Simulation summary

DFT-PBE gives MoN (P6$_3$/mmc, No. 194) (pressurized to 8 GPa) a V/N of 9.9 Å³/atom. In experiments on MoN (P63mc) at ambient pressure, the volume is 10.01 Å³/atom (diffraction).
PET-MAD-S 1.6 (machine-learned potential) predicts that Hf$_2$W (Cmmm, No. 65) (uniaxial [010] strain of +2.4%) has a V/N of 19.9 Å³/atom.